First-principles data

HSE06 hybrid DFT predicts that rhombohedral VFe4AlSi2 (R-3m, no. 166) (biaxially strained by -2.25% in the (10-10) plane, cell otherwise fixed) has a computed direct band gap of 1.713 eV, an energy relative to the unstrained structure of 24.14 meV atom⁻¹ and a mean in-plane stress σ_∥ (positive = tensile) of -17.23 GPa. DD-PBE0 gives tetragonal Ag2HgI4 (silver mercuric iodide) (P-42m, no. 111) a computed direct band gap of 2.386 eV. In experiments on Ag2HgI4 (I-4), the band gap is 2.45 eV (nanostructure, diffuse reflectance). DFT (PBEsol) predicts that orthorhombic Fr2CuAgO4 (Amm2, no. 38) has a computed direct band gap of 1.212 eV. HSE06 hybrid DFT gives AgZnF3 (Pm-3m) a computed direct band gap of 4.570 eV.